- Lu6N20Zr13 in I4/m: r2SCAN meta-GGA bulk modulus 226 GPa
- B27-titanium monoboride: r2SCAN meta-GGA bulk modulus 216 GPa
- As2ClCu2Hf4NaSi4Te2 in I4/mmm: r²SCAN+rVV10 bulk modulus 63 GPa
- Zn19Hf3Zr16NbN40 in Cm: r2SCAN meta-GGA bulk modulus 184 GPa
- 3R-copper gallium oxide: r2SCAN meta-GGA bulk modulus 175 GPa; vs experimental value: bulk modulus = 202 GPa (delafossite, powder)
- magnesium sulfide in P4mm: r2SCAN meta-GGA bulk modulus 72 GPa; vs experimental value: MgS (Fm-3m): bulk modulus = 78.9 GPa
- Ti2Fe4BeAl in P4/mmm: r2SCAN meta-GGA bulk modulus 109 GPa
- CaF2-type nickel disilicide: r2SCAN meta-GGA bulk modulus 162 GPa
- Ag4Mg5Na6O20Si5 in I-4: r²SCAN+rVV10 bulk modulus 94 GPa
- indium antimonate in P2/c: r2SCAN meta-GGA bulk modulus 179 GPa
- bismuth copper oxysulfide in P4/nmm: r²SCAN+D4 bulk modulus 99 GPa
- IInPb2Te2 in Cmcm: r2SCAN meta-GGA bulk modulus 18 GPa
- HfS4Tl4 in P21/c: r²SCAN+rVV10 bulk modulus 23 GPa
- L21 InPd2Ti: r2SCAN meta-GGA bulk modulus 157 GPa
- KTlAl2As4S10 in P1: r2SCAN meta-GGA bulk modulus 19 GPa
- BaNd4Os5Si15 in I4: r2SCAN meta-GGA bulk modulus 118 GPa